βI-CoLi₂O₄Si; DFT-HSE06; calculated Eg (direct): 5.04 eV
HoRb₃Se₆Y₂ (C2/m, monoclinic); DFT-HSE06 (remark: 4f levels left out); calculated Eg (direct): 3.27 eV
Na₆Nb₈O₃₅P₅ (R32, rhombohedral); DFT-HSE06; calculated Eg (direct): 0.40 eV
C₅H₈BF₃N₂ (P2₁/m, monoclinic); DFT-HSE06; calculated Eg (direct): 5.17 eV; calculated band gap with SOC: 5.17 eV
InPS4 (I-4); DFT-HSE06; calculated Eg (direct): 3.61 eV; calculated band gap with SOC: 3.50 eV [lab value: band gap 3.44 eV]
H₈MgSr₃ (P6₃mc, hexagonal); DFT-HSE06; calculated Eg (direct): 4.43 eV; calculated band gap with SOC: 3.99 eV
K₄MnMo₃O₁₂ (P1̄, triclinic); r2SCAN+U; calculated Eg (direct): 3.00 eV
Li2MnI5 (Cm); r2SCAN+U+rVV10; calculated Eg (direct): 0.17 eV; calculated band gap with SOC: 0.00 eV
Ba₂InNdS₅ (Cmc2₁, orthorhombic); DFT-HSE06 (remark: 4f levels left out); calculated Eg (direct): 2.57 eV
C₁₀H₁₂Br₁₀S₈ (P1̄, triclinic); r2SCAN+rVV10; calculated Eg (direct): 1.40 eV
C₁₃H₁₃NOS (Pc, monoclinic); DFT-HSE06; calculated Eg (direct): 4.33 eV; calculated band gap with SOC: 4.30 eV
KNa2TlCl4 (P2/m); DFT-HSE06; calculated Eg (direct): 4.83 eV; calculated band gap with SOC: 4.26 eV; calculated lowest direct energy gap with spin–orbit effects: 4.59 eV
C6H6Br2Cl2CuN4 (P21/c); DFT-HSE06; calculated Eg (direct): 3.02 eV
Bi₄Ni₄Ti₃ (I4̄2m, tetragonal); DFT-HSE06; calculated Eg (direct): 1.15 eV; calculated band gap with SOC: 0.57 eV; calculated lowest direct energy gap with spin–orbit effects: 1.12 eV
KDySe2 (R-3m); DFT-HSE06 (remark: 4f levels left out); calculated Eg (direct): 3.58 eV
In₇Se₁₀ (R32, rhombohedral); DFT-HSE06; calculated Eg (direct): 2.01 eV; calculated band gap with SOC: 1.95 eV
GaS2 (P-1); DFT-HSE06; calculated Eg (direct): 2.20 eV; calculated band gap with SOC: 2.17 eV
C8H20AuF6N4P (C2/m); DFT-HSE06; calculated Eg (direct): 4.78 eV; calculated band gap with SOC: 4.62 eV; calculated lowest direct energy gap with spin–orbit effects: 4.73 eV
ClINi (C2/m, monoclinic); DFT-HSE06; calculated Eg (direct): 2.44 eV; calculated band gap with SOC: 2.29 eV
C₉H₁₂O₅ (P1̄, triclinic); DFT-HSE06; calculated Eg (direct): 6.20 eV; calculated band gap with SOC: 6.20 eV
Ba2LaSbO6 (Pn-3); DFT-HSE06; calculated Eg (direct): 5.81 eV; calculated band gap with SOC: 5.81 eV; calculated lowest direct energy gap with spin–orbit effects: 5.81 eV
O₇Ti₂Tl₂ (C2/m, monoclinic); DFT-HSE06; calculated Eg (direct): 3.24 eV; calculated band gap with SOC: 3.15 eV; calculated lowest direct energy gap with spin–orbit effects: 3.25 eV
K2NiF4-type MnO₄Sr₂; GW (G₀W₀@r2SCAN); calculated Eg (direct): 2.58 eV; calculated band gap with SOC: 2.55 eV; quasi-particle pole strength at the valence band top: 0.70; quasi-particle pole strength at the conduction band bottom: 0.70
ErNa₂O₈PW (Ibca, orthorhombic); DFT-HSE06 (remark: 4f levels left out); calculated Eg (direct): 6.48 eV; calculated band gap with SOC: 6.43 eV; calculated lowest direct energy gap with spin–orbit effects: 6.43 eV
AsCLiMnO₇ (P2₁, monoclinic); DFT-HSE06; calculated Eg (direct): 3.35 eV
Tl3NdPm2Te6 (C2/m); r2SCAN+rVV10 (remark: 4f levels left out); calculated Eg (direct): 1.49 eV; calculated band gap with SOC: 0.59 eV; calculated lowest direct energy gap with spin–orbit effects: 1.32 eV
CoO₁₄S₂Sm₂Te₂ (P1̄, triclinic); DFT-HSE06 (remark: 4f levels left out); calculated Eg (direct): 4.76 eV; calculated band gap with SOC: 4.68 eV
Sr2Pb2CuFeO6 (Pnc2); DFT-HSE06; calculated Eg (direct): 2.75 eV; calculated band gap with SOC: 2.21 eV
F₂₂O₂SnZr₆ (P6₃mc, hexagonal); DFT-HSE06; calculated Eg (direct): 6.22 eV; calculated band gap with SOC: 6.19 eV; calculated lowest direct energy gap with spin–orbit effects: 6.20 eV
HfO₈P₂Rb₂ (P3̄, trigonal); DFT-HSE06; calculated Eg (direct): 6.59 eV; calculated band gap with SOC: 6.56 eV; calculated lowest direct energy gap with spin–orbit effects: 6.58 eV
F₆Ni₂Pd (P3̄1m, trigonal); DFT-HSE06; calculated Eg (direct): 4.14 eV
C₆H₂₂Cl₄N₂Sn (P1̄, triclinic); DFT-HSE06; calculated Eg (direct): 5.69 eV; calculated band gap with SOC: 5.69 eV; calculated lowest direct energy gap with spin–orbit effects: 5.69 eV